formula & space group & system & method & remark & result & measured \\
\hline
GeBiSbSe4 & I-4m2 & - & PBEsol & - & a 5.713 Å; lattice parameter c 11.17 Å; D_calc 6.550 g/cm3; average distance from each atom to its closest neighbor 2.810 Å & - \\
TaSiC2 & P3m1 & - & r2SCAN & - & a 3.122 Å; lattice parameter c 17.00 Å; D_calc 8.091 g/cm3; average distance from each atom to its closest neighbor 1.887 Å & - \\
NbZrSr2O6 & P4/mmm & - & r2SCAN & - & a 4.091 Å; lattice parameter c 8.198 Å; D_calc 5.512 g/cm3; average distance from each atom to its closest neighbor 2.201 Å & - \\
FePS3 & C2/m & biaxial ε∥ = +1.2%, (001) plane & rev-vdW-DF2 & not the ground state & a 5.923 Å; length of lattice vector b 10.43 Å; lattice parameter c 6.505 Å; D_calc 3.176 g/cm3; average distance from each atom to its closest neighbor 2.128 Å; shortest S–neighbor distance in the first coordination shell 2.041 Å & FePS3 (monoclinic C2/m layered): a = 5.947, b = 10.3, c = 6.722 Å (diffraction, on the paper's own axes); unstrained FePS3 (C2/m): density = 3.1 g/cm³ (X-ray density, X-ray diffraction) \\
AgHgBrI & P3m1 & - & PBE+D3(BJ) & - & a 4.174 Å; D_calc 7.231 g/cm3; average distance from each atom to its closest neighbor 2.895 Å; shortest Hg–neighbor distance in the first coordination shell 2.900 Å & - \\
AuNaBr2 & R-3m & under 1 GPa & r2SCAN & - & a 4.212 Å; lattice parameter c 19.09 Å; D_calc 6.449 g/cm3; average distance from each atom to its closest neighbor 2.892 Å; shortest Na–neighbor distance in the first coordination shell 2.935 Å; longest Na bond length in the first coordination shell 2.935 Å & - \\
CoSO4 & Cmcm & - & PBE & - & a 5.244 Å; length of lattice vector b 7.991 Å; lattice parameter c 6.665 Å; D_calc 3.686 g/cm3; average distance from each atom to its closest neighbor 1.579 Å; shortest O–neighbor distance in the first coordination shell 1.481 Å & a = 5.198 Å (298 K, powder X-ray diffraction, on the paper's own axes), density = 3.86 g/cm³ (α, 298 K, crystallographic) \\
Sn4S3Se & Cmmm & biaxial ε∥ = +1.5%, (001) plane & PBEsol & - & a 8.313 Å; length of lattice vector b 11.76 Å; lattice parameter c 4.053 Å; D_calc 5.447 g/cm3; average distance from each atom to its closest neighbor 2.892 Å; shortest S–neighbor distance in the first coordination shell 2.860 Å & - \\
MnSnCl6 & R3 & +3% biaxial strain in the (0001) plane & rev-vdW-DF2 & - & a 6.512 Å; lattice parameter c 17.30 Å; D_calc 3.030 g/cm3; average distance from each atom to its closest neighbor 2.493 Å; shortest Cl–neighbor distance in the first coordination shell 2.485 Å; longest Cl bond length in the first coordination shell 2.549 Å & - \\
NiCoPtSi6 & I4mm & under 6 GPa & PBEsol & - & a 3.767 Å; lattice parameter c 16.81 Å; D_calc 6.700 g/cm3; average distance from each atom to its closest neighbor 2.306 Å; average nearest-neighbor distance at the 8-coordinate Pt site 2.456 Å & - \\
Ni3Co2Fe & P4mm & - & PBEsol & - & a 2.446 Å; lattice parameter c 10.55 Å; D_calc 9.202 g/cm3; average distance from each atom to its closest neighbor 2.442 Å & - \\
Mn2STe & R-3m & - & PBEsol & - & a 3.716 Å; lattice parameter c 18.04 Å; D_calc 6.223 g/cm3; average distance from each atom to its closest neighbor 2.530 Å; shortest Te–neighbor distance in the first coordination shell 2.856 Å; longest Te bond length in the first coordination shell 2.856 Å & - \\
Si2C & P-3m1 & - & PBE & - & a 3.541 Å; lattice parameter c 8.513 Å; D_calc 2.449 g/cm3; average distance from each atom to its closest neighbor 2.006 Å & - \\
ZrGe3Si2N8 & C2 & biaxial ε∥ = -1.5%, (001) plane & PBEsol & - & a 9.520 Å; length of lattice vector b 6.587 Å; lattice parameter c 6.589 Å; D_calc 5.160 g/cm3; average distance from each atom to its closest neighbor 1.774 Å; shortest Zr–neighbor distance in the first coordination shell 2.017 Å & - \\
SnPbO2 & - & 2D sheet & PBE & - & a 4.154 Å; length of lattice vector b 7.397 Å; average distance from each atom to its closest neighbor 2.220 Å; separation of the outermost nuclei along the surface normal 2.463 Å; shortest Pb–neighbor distance in the first coordination shell 2.347 Å; longest Pb bond length in the first coordination shell 2.370 Å & - \\
Al4PAs2Sb & Pm & - & PBEsol & - & a 6.656 Å; length of lattice vector b 4.052 Å; lattice parameter c 7.028 Å; D_calc 3.596 g/cm3; average distance from each atom to its closest neighbor 2.442 Å; conventional unit cell angle β 90.03 degrees & - \\
NbFeO4 & Cmmm & biaxial ε∥ = +1%, (001) plane & PBEsol & not the ground state & a 6.594 Å; length of lattice vector b 6.766 Å; lattice parameter c 3.011 Å; D_calc 5.260 g/cm3; average distance from each atom to its closest neighbor 1.990 Å; shortest Nb–neighbor distance in the first coordination shell 1.986 Å & - \\
PbGe2SnTe5 & P3m1 & biaxial ε∥ = +3%, (0001) plane & rev-vdW-DF2 & - & a 4.402 Å; lattice parameter c 16.52 Å; D_calc 6.642 g/cm3; average distance from each atom to its closest neighbor 2.997 Å; shortest Pb–neighbor distance in the first coordination shell 3.067 Å; longest Pb bond length in the first coordination shell 3.067 Å & - \\
Ti3SrBa2O9 & Cmmm & biaxial ε∥ = -1.5%, (001) plane & PBEsol & - & a 5.507 Å; length of lattice vector b 16.50 Å; lattice parameter c 3.992 Å; D_calc 5.950 g/cm3; average distance from each atom to its closest neighbor 2.110 Å; shortest O–neighbor distance in the first coordination shell 1.933 Å & - \\
ScLuY2O6 & P3m1 & biaxial ε∥ = +1.5%, (0001) plane & PBE & - & a 3.638 Å; lattice parameter c 11.39 Å; D_calc 6.283 g/cm3; average distance from each atom to its closest neighbor 2.230 Å; shortest Y–neighbor distance in the first coordination shell 2.179 Å; longest Y bond length in the first coordination shell 2.607 Å & - \\
Ti3CN2 & P-3m1 & - & PBE & - & a 3.024 Å; lattice parameter c 7.405 Å; D_calc 5.199 g/cm3; average distance from each atom to its closest neighbor 2.127 Å; shortest N–neighbor distance in the first coordination shell 2.122 Å; longest N bond length in the first coordination shell 2.161 Å & - \\
wurtzite HgTe & P63mc & - & PBEsol & - & a 4.609 Å; lattice parameter c 7.561 Å; D_calc 7.835 g/cm3; average distance from each atom to its closest neighbor 2.825 Å; shortest interatomic distance involving Hg 2.825 Å & HgTe (F-43m): density = 8.2 g/cm³ (300 K) \\
NbZrHf2O8 & Amm2 & - & PBEsol & - & a 3.556 Å; length of lattice vector b 7.112 Å; lattice parameter c 10.21 Å; D_calc 8.609 g/cm3; average distance from each atom to its closest neighbor 2.051 Å; shortest Nb–neighbor distance in the first coordination shell 2.019 Å & - \\
fcc Al & - & under 1.5 GPa & r2SCAN & - & a 3.969 Å; D_calc 2.867 g/cm3; average distance from each atom to its closest neighbor 2.806 Å; shortest Al–neighbor distance in the first coordination shell 2.806 Å; longest Al bond length in the first coordination shell 2.806 Å; dilatation ΔV/V -1.523 % & Al (Fm-3m) at ambient pressure: density = 2.7 g/cm³ (cast); Al (fcc, Fm-3m) at ambient pressure: a = 4.05 Å (298 K, X-ray diffraction) \\